{"compound": "BiSbO₃", "space_group": "R3c", "method": "HSE06", "theoretical smallest valence-to-conduction band separation at the same k-point [eV]": 4.03, "theoretical density [g/cm^3]": 7.30}
{"compound": "ScSbSe₃", "space_group": "P6₃/m", "method": "HSE06", "theoretical smallest valence-to-conduction band separation at the same k-point [eV]": 1.71}
{"compound": "TlGe₂BO₆", "space_group": "I4₁/a", "method": "HSE06", "theoretical smallest valence-to-conduction band separation at the same k-point [eV]": 5.59}
{"compound": "W₃Te₄Se₂", "space_group": "C2/c", "method": "HSE06", "theoretical smallest valence-to-conduction band separation at the same k-point [eV]": 1.71, "theoretical density [g/cm^3]": 8.60, "E_hull (compound itself excluded from the hull) [meV/atom]": 32}
{"compound": "LiIn₃GaP₃TeS", "space_group": "Imm2", "method": "HSE06", "theoretical smallest valence-to-conduction band separation at the same k-point [eV]": 1.24}
{"compound": "MnV₂O₆", "space_group": "C2/m", "method": "r2SCAN+U", "theoretical smallest valence-to-conduction band separation at the same k-point [eV]": 1.63, "observed": "smallest direct gap 1.44 eV (powder, diffuse reflectance)"}
{"compound": "CaGd₂ThAs₄", "space_group": "R-3m", "method": "HSE06", "theoretical smallest valence-to-conduction band separation at the same k-point [eV]": 0.36}
{"compound": "Y3InSe6", "space_group": "Cmc21", "method": "HSE06", "theoretical smallest valence-to-conduction band separation at the same k-point [eV]": 2.49}
{"compound": "BiCu₂O₂(PO₄)", "space_group": "Pnma", "method": "HSE06", "theoretical smallest valence-to-conduction band separation at the same k-point [eV]": 3.64, "theoretical density [g/cm^3]": 6.39, "E_hull (compound itself excluded from the hull) [meV/atom]": 3}
{"compound": "LiCdAl₃Sb₄", "space_group": "P-42m", "method": "HSE06", "theoretical smallest valence-to-conduction band separation at the same k-point [eV]": 1.34}
{"compound": "SrPbLa₂Ni₂Ru₂O₁₂", "space_group": "P1", "method": "HSE06", "theoretical smallest valence-to-conduction band separation at the same k-point [eV]": 2.14}
{"compound": "Pb₂NiTeO₆", "space_group": "C2/m", "method": "HSE06", "theoretical smallest valence-to-conduction band separation at the same k-point [eV]": 3.53, "theoretical band gap with SOC [eV]": 3.51, "theoretical density [g/cm^3]": 9.12, "E_hull (compound itself excluded from the hull) [meV/atom]": 46}
{"compound": "SF₄", "space_group": "Fdd2", "method": "HSE06", "theoretical smallest valence-to-conduction band separation at the same k-point [eV]": 6.63}
{"compound": "AlS", "space_group": "Pnma", "method": "r²SCAN", "theoretical smallest valence-to-conduction band separation at the same k-point [eV]": 2.56}
{"compound": "C₆H₈BN₃", "space_group": "Cc", "method": "HSE06", "theoretical smallest valence-to-conduction band separation at the same k-point [eV]": 2.97}
{"compound": "GeO₂", "space_group": "P2/m", "method": "HSE06", "theoretical smallest valence-to-conduction band separation at the same k-point [eV]": 4.14, "theoretical density [g/cm^3]": 5.95, "E_hull (compound itself excluded from the hull) [meV/atom]": 48, "observed": "GeO2 (phase not stated): density 4.228 g/cm³ (298 K); GeO2 (rutile, P42/mnm): band gap 4.68 eV"}
{"compound": "CsYHf₂O₆", "space_group": "P-4", "method": "r2SCAN0", "theoretical smallest valence-to-conduction band separation at the same k-point [eV]": 5.73, "theoretical density [g/cm^3]": 6.00, "E_hull (compound itself excluded from the hull) [meV/atom]": 77}
{"compound": "ordered Cd₀.₅Zn₀.₅Sb₁.₅As₀.₅", "space_group": "P4₁", "method": "HSE06", "theoretical smallest valence-to-conduction band separation at the same k-point [eV]": 1.14}
{"compound": "PtSiS", "space_group": "Pbca", "method": "HSE06", "theoretical smallest valence-to-conduction band separation at the same k-point [eV]": 1.94, "theoretical density [g/cm^3]": 8.66, "E_hull (compound itself excluded from the hull) [meV/atom]": 32}
{"compound": "AlMoO₃", "space_group": "P-31m", "method": "HSE06", "theoretical smallest valence-to-conduction band separation at the same k-point [eV]": 2.65}
{"compound": "BiSbS₃", "space_group": "P2₁/m", "method": "r²SCAN", "theoretical smallest valence-to-conduction band separation at the same k-point [eV]": 1.60}
{"compound": "KNa4Ca4(AsO4)4F", "space_group": "P1", "method": "HSE06", "theoretical smallest valence-to-conduction band separation at the same k-point [eV]": 5.71}
{"compound": "Li₂Zn₃SnN₄", "space_group": "I-42m", "method": "HSE06", "theoretical smallest valence-to-conduction band separation at the same k-point [eV]": 1.48, "theoretical band gap with SOC [eV]": 1.48, "theoretical density [g/cm^3]": 5.72, "E_hull (compound itself excluded from the hull) [meV/atom]": 74}
{"compound": "CaHgO₂", "space_group": "R-3m", "method": "HSE06", "theoretical smallest valence-to-conduction band separation at the same k-point [eV]": 4.25}
{"compound": "orthorhombic CaZrO₃", "method": "HSE06", "theoretical smallest valence-to-conduction band separation at the same k-point [eV]": 5.64}
{"compound": "ThW₆S₈", "space_group": "R-3", "method": "HSE06", "theoretical smallest valence-to-conduction band separation at the same k-point [eV]": 1.48, "theoretical band gap with SOC [eV]": 1.32}
{"compound": "Li2GaGeO3N", "space_group": "Ama2", "method": "HSE06", "theoretical smallest valence-to-conduction band separation at the same k-point [eV]": 4.59, "theoretical density [g/cm^3]": 4.05, "E_hull (compound itself excluded from the hull) [meV/atom]": 18}
{"compound": "Mn₆Al₅Si₆", "space_group": "I4mm", "method": "HSE06", "theoretical smallest valence-to-conduction band separation at the same k-point [eV]": 0.98}
{"compound": "HfZrCl8", "space_group": "P2", "method": "HSE06", "theoretical smallest valence-to-conduction band separation at the same k-point [eV]": 4.85, "theoretical band gap with SOC [eV]": 4.82}
{"compound": "Bi₂Ge₄Te₅Se₂", "space_group": "Cm", "method": "HSE06", "theoretical smallest valence-to-conduction band separation at the same k-point [eV]": 0.89}
{"compound": "Ni2MnF6", "space_group": "P42/mnm", "method": "r2SCAN+U", "theoretical smallest valence-to-conduction band separation at the same k-point [eV]": 3.66}
{"compound": "IrP₂", "space_group": "Fdd2", "method": "HSE06", "theoretical smallest valence-to-conduction band separation at the same k-point [eV]": 1.78}